Simulation summary

DFT (PBEsol) predicts that Al3BN4 (P-42m) (+2.4% biaxial strain in the (001) plane) has a cell length a of 4.296 angstrom and a unit-cell edge length c of 4.091 angstrom. DFT (PBEsol) predicts that a Sn(Mg) center (16-fold site) in Mg16ScAl12 intermetallic (I-43m) (1 of 16 replaced) has an energy of substitution of 0.0 eV. DFT (PBEsol) gives Ti2TaVGe2Si6 (C2) a formation energy per atom of -0.5 eV per atom. DFT (PBEsol) gives a Nb(Ta) center (site 1 of 2) in lutetium scandium tantalum oxide (LuScTa2O8) (P2) (1 of 4 replaced) an energy of substitution of 0.5 eV. MACE-MPA-0 (machine-learned potential) gives the (100) facet of ThAgPO (P4/nmm) (7.9 Å slab) a surface energy per unit area of 1.3 J m-2. MACE-MPA-0 (machine-learned potential) predicts that the (110) facet of CoFe intermetallic (Pm-3m) (11.9 Å slab) has a surface energy per unit area of 2.4 J m-2. DFT (PBEsol) gives Sn3PbSe2S2 (P4/mmm) an average volume per atom of 26 Å^3/atom. r2SCAN meta-GGA predicts that a two-dimensional (2D) nanosheet of AsPTe3 (C2/m) (3L) has an electron band mass of 0.09 m_0. DFT (PBEsol) predicts that silver bismuth oxide (AgBiO2) (R-3m) has an electron band mass of 0.41 m_0. r2SCAN meta-GGA gives the (001) surface of ZrB12 (Fm-3m) (7.4 Å film) (remark: doubtful: it includes the strain energy of another functional's geometry) a surface energy per unit area of 4.0 J m-2. MACE-MPA-0 (machine-learned potential) gives a Se(N) center (site 2 of 3) in lanthanum yttrium nitride (LaY4N5) (R-3m) (1 of 15 replaced) an energy of substitution of 0.6 eV. r2SCAN meta-GGA gives a Bi(Ge) center (site 3 of 6) in SnGe6Si3 (R3m) (1 of 18 replaced) a cell length a of 4.061 angstrom, a unit-cell edge length c of 49.72 angstrom, a mean distance between the dopant and its 4 nearest neighbours of 2.729 angstrom and a relative change in mean atomic volume of 2.560 %. DFT (PBE) gives Mg3S2Te (P31m) (remark: doubtful) a harmonic average of the effective mass of holes over crystal directions of 1.016 m_0. SevenNet-0 (machine-learned potential) gives Ti5TaAl2C4 (P3m1) a polycrystalline shear modulus in the Voigt-Reuss-Hill approximation of 76.36 GPa, a Hill Young's modulus EH of 198.1 GPa, a single-crystal elastic constant C11 of 297.7 GPa, a single-crystal elastic constant C12 of 124.0 GPa, a single-crystal elastic constant C13 of 101.0 GPa and a single-crystal elastic constant C33 of 234.5 GPa. MACE-MPA-0+D3(BJ) (machine-learned potential) predicts that a Cl(S) center in Zr2N2S (P63/mmc) (1 of 6 replaced) has an energy of substitution of 0.3 eV. HSE06@PBE gives a neutral Mo(W) center in tungsten molybdenum oxide (WMoO6) (P4cc) (simulation box of 32 atoms) a theoretical width of the largest electronic gap close to EF of 2.345 eV and a theoretical energy gap between occupied and unoccupied states of 2.345 eV. DFT-LDA gives Zn substituting for Cu in TiCuAl4 (I4/mmm) (1 in 4) (remark: doubtful: it includes the strain energy of another functional's geometry) an energy of substitution of -0.2 eV. DFT-LDA gives the (001) surface of Co2GaAs (P21) (9.4 Å film) (remark: doubtful: it includes the strain energy of another functional's geometry) a surface energy per unit area of 1.6 J m-2. In experiments on NaH2N (Fddd), a = 8.061, b = 8.949, c = 10.456 Å (diffraction, on the paper's own axes) and the density is 1.4 g/cm³. DFT (PBEsol) gives alpha-NaH2N (Fddd) a cell length b of 8.998 angstrom, a unit-cell edge length c of 10.20 angstrom, a volumetric mass density of 1.438 g/cc, a nearest-neighbor distance averaged over all atoms of 1.380 angstrom and a mean bond length at the Na site for 10-fold coordination of 2.591 angstrom. PBE+D3(BJ) gives a Sb(Se) center in a sheet of GeSe (in-plane εxx = εyy = -1%, 1/16 substitution) (remark: doubtful: it includes the strain energy of another functional's geometry) an energy of substitution of 1.9 eV. HSE06 hybrid DFT predicts that In substituting for Mg (site 2 of 3) in MgSnO2 (Pm) (1 in 6) has a theoretical energy gap between occupied and unoccupied states of 0.645 eV, a net μ_spin per cell of 1 μ_B and a largest local spin magnetic moment μ_spin of 0.083 μ_B. DFT (PBEsol) gives a neutral V(Mg) center in MgCd2PAs (P3m1) (simulation box of 30 atoms) a net μ_spin per cell of 0.000 μ_B and a largest local spin magnetic moment μ_spin of 0.000 μ_B. DFT (PBE) gives TiSiO4 (Cmmm) a harmonic average of the effective mass of holes over crystal directions of 1.849 m_0. r2SCAN meta-GGA predicts that aluminum indium gallium arsenide (AlIn2Ga5As8) (Cm) has a formation energy per atom of -0.4 eV per atom. In experiments on ScN (Fm-3m), the volume is 10.94 Å³/atom (diffraction). DFT-LDA gives B1 ScN an average volume per atom of 11 Å^3/atom. DFT (PBE) gives WGeSi (I4mm) a lowest zone-center optical phonon frequency (negative if imaginary) of 177.3 cm^-1. rVV10 gives the (110) facet of Mo2Cr intermetallic (I4/mmm) (4.3 Å slab) (remark: doubtful: it includes the strain energy of another functional's geometry) a surface energy per unit area of 2.9 J m-2. HSE06@PBE predicts that Hg2Zr2P3Cl3 (C2/m) has a theoretical electronic band gap of 0.7 eV. DFT (PBE) gives the (110) facet of Fe2CoCu intermetallic (Pmmm) (6.2 Å slab) an E_vac − EF of 4.8 eV. In experiments on the (111) surface of Au (Fm-3m), the work function is 5.31 eV ((111) face). DFT (PBEsol) gives the (111) surface of Au (Fm-3m) (11.8 Å film) an E_vac − EF of 5.3 eV. PBE0@PBE gives the (010) facet of lithium aluminum tantalum oxide (Li4AlTaO6) (Amm2) (15.5 Å slab) an ionization potential of 6.8 eV. DFT-LDA predicts that the (001) surface of FeB-type HfSi (Pnma) (5.2 Å film) has a nearest-neighbor distance averaged over all atoms of 2.523 angstrom, a slab thickness d between the centres of the outermost atoms of 4.209 angstrom and a shortest interatomic contact of 2.386 angstrom.